Calculated properties

* InGeTe3 [P-31m]: r2SCAN+D3(BJ)-ATM (remark: doubtful) hole effective mass m$_h$* harmonically averaged over directions 0.300 mₑ
* NbVO4 [Pmc21]: LDA+U magnetic moment 0.33 μB/atom
* IrGa2O6, (010) film, about 10 Å thick (on the ordered crystal's own axes), with Se for the outermost O: HSE (remark: doubtful) work function Φ 5.97 eV
* Cd2Hg2STe3 [Cm]: r2SCAN+D3(BJ) (remark: doubtful: it includes the strain energy of another functional's geometry) formation enthalpy -0.36 eV atom⁻¹
* Zr$_3$RhCo$_2$Ga$_3$, (10-10)-oriented slab, film thickness ~12 Å, plane indexed on the ordered lattice, Mn replacing the outermost Co atoms: r²SCAN (remark: doubtful) maximum site-projected spin moment 4.057 μ_B
* tetragonal Hf$_3$ZrO$_8$ [I-42m], Bi$_{\mathrm{Zr}}$, substituted fraction x = 1/5: optB86b-vdW (remark: doubtful: it includes the strain energy of another functional's geometry) ΔE$_{sub}$ 8.24 eV
* monoclinic Ni$_5$Pd$_3$Au$_6$Al$_2$ [C2]: r²SCAN mixing energy relative to Pd$_4$Au$_3$Al and Ni$_4$Au$_3$Al in the I4/mmm structure 24.14 meV per atom
* orthorhombic FeNi$_5$ [Cmmm], (010) slab, slab thickness = 5.2 Å: LDA maximum site-projected spin moment 2.729 μ_B
* cubic VIr$_3$ [Pm-3m], In$_{\mathrm{V}}$, substituted fraction x = 1/8: GGA-PBEsol ΔE$_{sub}$ 1.89 eV
* Sr2NiO3Cl [P4/nmm], (100) surface, 5.7 Å film: r2SCAN+rVV10 (remark: doubtful: it includes the strain energy of another functional's geometry) surface energy 1.14 J/m^2
* trigonal Li$_2$PdBr$_6$ [P-31m], 2D sheet, 1L: SevenNet-l3i5+D3(BJ) (machine-learned potential) cleavage energy E$_{cl}$ 0.23 J/m^2
* gamma-Sr$_2$GeSe$_4$, S$_{\mathrm{Se}}$ (3-fold site), substituted fraction x = 1/16: HSE calculated largest energy gap near the Fermi level 2.790 eV, calculated E$_{LUMO}$ − E$_{HOMO}$ 2.790 eV; vs experimental value: undoped Sr2GeSe4 (Ama2): band gap = 2.0 eV (optical)
* HfTi3Si4 [Pmc21], (110) surface, 8.3 Å film: GGA-PBEsol electronic density of states near the Fermi level (within about 0.2 eV) 0.738 states/eV per atom
* trigonal SnGe$_5$Si$_2$ [P3m1], Ga$_{\mathrm{Si}}$ (site 4 of 4), substituted fraction x = 1/12: GGA-PBEsol ΔE$_{sub}$ -0.28 eV
* infinite-layer SrCuO2 [P4/mmm], Ga substituting for Cu, 1 in 8: vdW-DF-cx electronic density of states near the Fermi level (within about 0.4 eV) 0.160 states/eV per atom
* hexagonal NbIrZn [P-62m], Ga$_{\mathrm{Zn}}$, substituted fraction x = 1/9: r2SCAN+SOC electronic density of states near the Fermi level (within about 0.4 eV) 0.624 states/eV per atom
* rock-salt HfC [Fm-3m], Pd$_{\mathrm{Hf}}$, 6.25% Pd-doped: optB88-vdW electronic density of states near the Fermi level (within about 0.4 eV) 0.163 states/eV per atom
* Zr$_2$CS MAX phase [P6$_3$/mmc], (11-20) slab, slab thickness = 5.1 Å: r²SCAN electronic density of states near the Fermi level (within about 0.2 eV) 0.455 states/eV per atom
* tetragonal MgB$_2$S$_4$ [I4/m], (101) slab, slab thickness = 12.3 Å: PBEsol+D3(BJ) VBM depth below vacuum 6.09 eV
* Sr3SiO5 [P4/ncc], In substituting for Sr (6-fold site), 1 in 12: GGA-PBEsol M$_{tot}$ per cell 1 μ_B, maximum site-projected spin moment 0.175 μ_B
* trigonal Rb$_2$NaIrBr$_6$ [P-3m1]: vdW-DF-cx calculated band gap E$_g$ 1.73 eV
* wurtzite-stannite Cu$_2$CdSiSe$_4$, Ta$_{\mathrm{Cd}}$, substituted fraction x = 1/4: r²SCAN M$_{tot}$ per cell 1.072 μ_B, maximum site-projected spin moment 0.696 μ_B
* orthorhombic La$_2$PtGe$_3$ [Pmm2], Sr$_{\mathrm{La}}$ (next to 8 Ge and 4 Pt), substituted fraction x = 1/8: BEEF-vdW electronic density of states near the Fermi level (within about 0.4 eV) 0.467 states/eV per atom
* monoclinic In$_7$GaAs$_7$Sb [Cm]: LDA calculated E$_{LUMO}$ − E$_{HOMO}$ 0.016 eV
* hexagonal TiIrGe [P-6m2]: HSE (remark: doubtful: it includes the strain energy of another functional's geometry) formation enthalpy -0.83 eV atom⁻¹
* tetragonal USbTe [P4/nmm], neutral V$_{\mathrm{U}}$, 24-atom simulation cell: GGA-PBEsol electronic density of states near the Fermi level (within about 0.4 eV) 1.986 states/eV per atom, spin polarization near the Fermi level 82.37 %, maximum site-projected spin moment 2.094 μ_B
* Bi$_2$Sb$_2$S$_3$Te$_3$, neutral V$_{\mathrm{Bi}}$ in a sheet, 20 atoms per supercell, pure elements as reference: r2SCAN+rVV10 (remark: doubtful) formation energy E$_f$ 2.33 eV
* ordered ReO3-type FeZrF$_6$, neutral V$_{\mathrm{Zr}}$, 32 atoms per supercell, pure elements as reference: LDA (remark: doubtful: it includes the strain energy of another functional's geometry) formation energy E$_f$ 11.75 eV
* Hf$_4$ZrS$_4$Se$_6$, 2D sheet: HISS calculated largest energy gap near the Fermi level 1.831 eV, calculated E$_{LUMO}$ − E$_{HOMO}$ 1.831 eV
* rhombohedral graphite (C) [R-3m], Li substituting for C, 1 in 64: LDA (remark: doubtful: the moment doesn't fit the electron count, so bands are partly filled on this k-mesh) M$_{tot}$ per cell 1.539 μ_B, maximum site-projected spin moment 0.239 μ_B
* tetragonal Pb$_2$TiSnO$_6$ [I4mm]: MACE-MPA-0+D3(BJ) (machine-learned potential) (remark: doubtful: the cell and its end members may not have kept one structure) mixing energy relative to PbTiO$_3$ and PbSnO$_3$ in the P4mm structure 5.236 meV per atom
* orthorhombic Al$_5$As$_3$Sb$_2$ [Imm2]: GGA-PBEsol hole effective mass m$_h$* harmonically averaged over directions 0.307 mₑ, G$_{Hill}$ 34.38 GPa, Hill-averaged Young's modulus 87.34 GPa, polycrystalline Poisson's ratio ν (Hill average) 0.270, H$_V$ (empirical estimate) 5.191 GPa